Formula; Space group; System; Theory; Remark; Result; lab value
CrB-type niobium monoboride; Cmcm; +0.5% strain applied along the [010] axis; PBE; -; "density of states within about 0.2 eV of the Fermi level 0.241 states/eV per atom; mean Fermi velocity 5.889 10⁵ m/s"; -
GeIn; Pm-3m; -; PBEsol; -; "density of states within about 0.2 eV of the Fermi level 0.491 states/eV per atom; mean Fermi velocity 12.39 10⁵ m/s; Drude plasma energy (mean over directions) 10.53 eV; resistivity times mean free path, ρλ (mean over directions) 6.192 10⁻¹⁶ Ω m²"; -
rock-salt hafnium(IV) carbide; Fm-3m; -; PBEsol; -; "density of states within about 0.2 eV of the Fermi level 0.145 states/eV per atom; Drude plasma energy (mean over directions) 3.548 eV; resistivity times mean free path, ρλ (mean over directions) 27.05 10⁻¹⁶ Ω m²"; -
RuMo; P-3m1; -; PBEsol; -; "density of states within about 0.2 eV of the Fermi level 0.882 states/eV per atom; mean Fermi velocity 4.448 10⁵ m/s"; -
cubic Laves phase LaNi2; -; -; PBEsol; -; "density of states within about 0.2 eV of the Fermi level 0.592 states/eV per atom; Drude plasma energy (mean over directions) 3.694 eV; resistivity times mean free path, ρλ (mean over directions) 15.22 10⁻¹⁶ Ω m²"; -
GePdSi; P4/nmm; -; PBEsol; -; "density of states within about 0.2 eV of the Fermi level 0.481 states/eV per atom; Drude plasma energy (mean over directions) 7.736 eV; Drude plasma energy (in the basal plane) 7.630 eV; Drude plasma energy (along c) 7.945 eV; resistivity times mean free path, ρλ (mean over directions) 7.696 10⁻¹⁶ Ω m²; resistivity times mean free path, ρλ (in the basal plane) 7.922 10⁻¹⁶ Ω m²"; -
LaAgSb2; P4/nmm; at a pressure of 2 GPa; PBEsol; doubtful; density of states within about 0.2 eV of the Fermi level 0.271 states/eV per atom; -
RhCuAl2; P4/mmm; -; PBEsol; -; "density of states within about 0.2 eV of the Fermi level 0.292 states/eV per atom; mean Fermi velocity 7.393 10⁵ m/s; shear modulus (Hill average) 73.27 GPa; Young's modulus (Hill average) 191.7 GPa; elastic constant C11 229.7 GPa; elastic constant C12 131.6 GPa"; -
palladium; -; +2.25% shear, axes [110] and [001]; PBE; -; "density of states within about 0.2 eV of the Fermi level 2.089 states/eV per atom; mean Fermi velocity 2.953 10⁵ m/s; Drude plasma energy (mean over directions) 7.473 eV; resistivity times mean free path, ρλ (mean over directions) 4.106 10⁻¹⁶ Ω m²"; unstrained Pd (Fm-3m): plasma energy = 6.5 eV (crystalline, Drude fit)
CaRu2P2; I4/mmm; at the lattice parameters of LaRu2P2; PBEsol; -; "density of states within about 0.2 eV of the Fermi level 0.343 states/eV per atom; Drude plasma energy (mean over directions) 4.046 eV; Drude plasma energy (in the basal plane) 3.818 eV; Drude plasma energy (along c) 4.467 eV; resistivity times mean free path, ρλ (mean over directions) 17.73 10⁻¹⁶ Ω m²; resistivity times mean free path, ρλ (in the basal plane) 19.33 10⁻¹⁶ Ω m²"; -
δ-titanium(II) hydride; -; ε_biax = +1% in the (001) plane; PBEsol; -; "density of states within about 0.2 eV of the Fermi level 0.515 states/eV per atom; mean Fermi velocity 2.117 10⁵ m/s; Drude plasma energy (mean over directions) 3.010 eV; Drude plasma energy (in the basal plane) 3.026 eV; Drude plasma energy (along c) 2.977 eV; resistivity times mean free path, ρλ (mean over directions) 12.24 10⁻¹⁶ Ω m²"; -
Ni3CdN; Pm-3m; ε_biax = +1% in the (001) plane; PBEsol; -; "density of states within about 0.2 eV of the Fermi level 0.656 states/eV per atom; Drude plasma energy (mean over directions) 3.365 eV; Drude plasma energy (in the basal plane) 3.342 eV; Drude plasma energy (along c) 3.409 eV; resistivity times mean free path, ρλ (mean over directions) 13.88 10⁻¹⁶ Ω m²; resistivity times mean free path, ρλ (in the basal plane) 14.23 10⁻¹⁶ Ω m²"; -
CuTiS2; P-3m1; -; RPBE; -; "density of states within about 0.2 eV of the Fermi level 0.660 states/eV per atom; mean Fermi velocity 3.148 10⁵ m/s"; -
HfTaCN; P4/mmm; -; PBEsol; -; "density of states within about 0.2 eV of the Fermi level 0.313 states/eV per atom; mean Fermi velocity 9.101 10⁵ m/s; Drude plasma energy (mean over directions) 7.990 eV; Drude plasma energy (in the basal plane) 7.937 eV; Drude plasma energy (along c) 8.094 eV; resistivity times mean free path, ρλ (mean over directions) 7.348 10⁻¹⁶ Ω m²"; -
WMoC; R3m; -; PW91; -; "density of states within about 0.2 eV of the Fermi level 0.507 states/eV per atom; mean Fermi velocity 5.641 10⁵ m/s"; -
titanium; P6/mmm; -; r2SCAN; -; "density of states within about 0.2 eV of the Fermi level 0.808 states/eV per atom; mean Fermi velocity 2.160 10⁵ m/s; Drude plasma energy (mean over directions) 2.754 eV; Drude plasma energy (in the basal plane) 2.727 eV; Drude plasma energy (along c) 2.808 eV; resistivity times mean free path, ρλ (mean over directions) 19.21 10⁻¹⁶ Ω m²"; Ti (P63/mmc): plasma energy = 2.52 eV (Drude fit by eye to infrared optical constants)
Os; P63/mmc; +1.5% shear strain between [0001] and [1-100]; PBE; -; "density of states within about 0.2 eV of the Fermi level 0.615 states/eV per atom; mean Fermi velocity 7.717 10⁵ m/s; energy relative to the unstrained cell 2.536 meV/atom; shear stress 3.804 GPa"; -
rock-salt titanium(IV) carbide; Fm-3m; +3.38% shear, axes [110] and [001]; PBEsol; -; "density of states within about 0.2 eV of the Fermi level 0.151 states/eV per atom; mean Fermi velocity 5.379 10⁵ m/s; Drude plasma energy (mean over directions) 3.676 eV; resistivity times mean free path, ρλ (mean over directions) 22.63 10⁻¹⁶ Ω m²; energy relative to the unstrained cell 5.936 meV/atom; shear stress 5.755 GPa"; -
CsCl-type ZrRu; -; -; LDA; -; "density of states within about 0.2 eV of the Fermi level 0.311 states/eV per atom; mean Fermi velocity 6.473 10⁵ m/s; shear modulus (Hill average) 89.44 GPa; Young's modulus (Hill average) 235.6 GPa; elastic constant C11 377.9 GPa; elastic constant C12 133.4 GPa"; -
NbAl; I4_1/amd; -; r2SCAN; -; "density of states within about 0.2 eV of the Fermi level 0.504 states/eV per atom; mean Fermi velocity 4.766 10⁵ m/s; Drude plasma energy (mean over directions) 4.524 eV; Drude plasma energy (in the basal plane) 3.825 eV; Drude plasma energy (along c) 5.670 eV; resistivity times mean free path, ρλ (mean over directions) 12.88 10⁻¹⁶ Ω m²"; -
ZrCu2Zn; Fm-3m; -; PBEsol; -; "density of states within about 0.2 eV of the Fermi level 0.326 states/eV per atom; mean Fermi velocity 5.563 10⁵ m/s; shear modulus (Hill average) 46.25 GPa; Young's modulus (Hill average) 124.8 GPa; elastic constant C11 176.1 GPa; elastic constant C12 119.8 GPa"; -
hcp Hf; P63/mmc; -; r2SCAN; -; "density of states within about 0.2 eV of the Fermi level 0.695 states/eV per atom; mean Fermi velocity 4.386 10⁵ m/s"; -
Ni3Cu3Sn2; P-6m2; -; WC; -; density of states within about 0.2 eV of the Fermi level 0.543 states/eV per atom; -
CuAl; P2/m; at the lattice parameters of AgAl; r2SCAN; -; density of states within about 0.2 eV of the Fermi level 0.371 states/eV per atom; -
PdIn; Pm-3m; -; PBEsol; -; "density of states within about 0.2 eV of the Fermi level 0.351 states/eV per atom; mean Fermi velocity 10.36 10⁵ m/s; Drude plasma energy (mean over directions) 7.809 eV; resistivity times mean free path, ρλ (mean over directions) 8.805 10⁻¹⁶ Ω m²"; -
hcp elemental potassium; -; -; LDA; -; "density of states within about 0.2 eV of the Fermi level 0.710 states/eV per atom; mean Fermi velocity 7.836 10⁵ m/s; energy relative to the bcc structure 2.16 meV/atom"; -
L10 PdAu; -; -; rVV10; doubtful; density of states within about 0.2 eV of the Fermi level 0.695 states/eV per atom; -
VZr2CN2; I4mm; -; PBE; -; "density of states within about 0.2 eV of the Fermi level 0.590 states/eV per atom; spin polarisation near the Fermi level 47.54 %; largest spin moment on one atom 1.082 μB"; -
beta′-MgAg; -; -; PBEsol; -; "density of states within about 0.2 eV of the Fermi level 0.286 states/eV per atom; mean Fermi velocity 12.86 10⁵ m/s; Drude plasma energy (mean over directions) 8.501 eV; resistivity times mean free path, ρλ (mean over directions) 9.139 10⁻¹⁶ Ω m²"; -
Cu3Au-type PtCu3; -; at a pressure of 9 GPa; PBEsol; doubtful; "density of states within about 0.2 eV of the Fermi level 0.475 states/eV per atom; mean Fermi velocity 5.098 10⁵ m/s"; -
NbMo; P2_1/m; -; PBEsol; -; "density of states within about 0.2 eV of the Fermi level 0.621 states/eV per atom; mean Fermi velocity 6.552 10⁵ m/s; shear modulus (Hill average) 82.60 GPa; Young's modulus (Hill average) 221.3 GPa; Drude plasma energy (mean over directions) 7.997 eV; resistivity times mean free path, ρλ (mean over directions) 6.600 10⁻¹⁶ Ω m²"; -
VZrTiN3; I4mm; -; PBEsol; -; "density of states within about 0.2 eV of the Fermi level 0.548 states/eV per atom; shear modulus (Hill average) 157.1 GPa; Young's modulus (Hill average) 396.9 GPa; elastic constant C11 511.9 GPa; elastic constant C12 234.1 GPa; elastic constant C13 128.7 GPa"; -